First-principles data

compound  symmetry  case  functional  remark  result  measured
CsCl-type cesium auride  Pm-3m  pressure: 1 GPa  GGA-PBEsol  -  mean atomic volume 34.3 A^3/atom  CsAu (Pm-3m) at ambient pressure: volume 38.60 Å³/atom (293 K, diffraction)
trigonal ordered In0.5Ga0.5As  P3m1  -  PBE+D3(BJ)  -  mean atomic volume 25.7 A^3/atom  -
TiWCr2C2  P4mm  -1.5% uniaxial strain along [110]  LDA  -  D(E) averaged from about 0.2 eV below to about 0.2 eV above EF 0.607 states/eV per atom  -
Mn3AlC  Pm-3m  spins ferromagnetic  WC  doubtful: it includes the strain energy of another functional's geometry  enthalpy of formation -0.24 eV atom⁻¹  -
orthorhombic AlRu5Ta2Ti2  Amm2  uniaxial [001] strain of -2%  MACE-MPA-0 (machine-learned potential)  -  mean atomic volume 14.8 A^3/atom  -
β-tin germanium  I41/amd  -  GGA-PBE  -  D(E) averaged from about 0.4 eV below to about 0.4 eV above EF 0.388 states/eV per atom  -
cubic tungsten trioxide  -  -  PET-OMAD-S (machine-learned potential)  -  minimum optical phonon frequency ω_min at the Γ point (imaginary modes negative) -192.8 cm^-1  -
MgCd2MnS4  Pm  -  GGA-PBE  -  magnetization M 0.62 μB/atom  -
RbBiO3  Pm-3m  -  PET-OMat-S (machine-learned potential)  -  mean atomic volume 16.3 A^3/atom  -
HfZrN2  P4/mmm  at 6 GPa  GGA-PBE  without LO-TO splitting  highest-frequency Γ mode without LO–TO splitting 533 cm^-1  -
orthorhombic AlCoTaTi  Pmmm  -  r²SCAN  -  calculated VBM–CBM gap 0.00 eV  -
orthorhombic O12Re3W  Pmm2  -  r2SCAN+rVV10  doubtful  D(E) averaged from about 0.4 eV below to about 0.4 eV above EF 0.305 states/eV per atom  -
α-H2LiN  -  -  GGA-PBEsol  -  minimum optical phonon frequency ω_min at the Γ point (imaginary modes negative) 115.5 cm^-1; average ε∞ 2.839; static refractive index n(0) averaged over directions 1.685; optical anisotropy Δn (ne − no) 0.019  -
rock salt tantalum carbide  Fm-3m  -  GGA-PBEsol  without LO-TO splitting  highest-frequency Γ mode without LO–TO splitting 561 cm^-1  -
Au2Ag3In5Bi2  Cm  -  GGA-PBEsol  -  D(E) averaged from about 0.4 eV below to about 0.4 eV above EF 0.368 states/eV per atom  -
orthorhombic ordered Ge0.5Si0.5O2  Cmmm  uniaxial [010] strain of +3%  rigid-ion Morse (force field)  -  minimum optical phonon frequency ω_min at the Γ point (imaginary modes negative) 177.6 cm^-1  -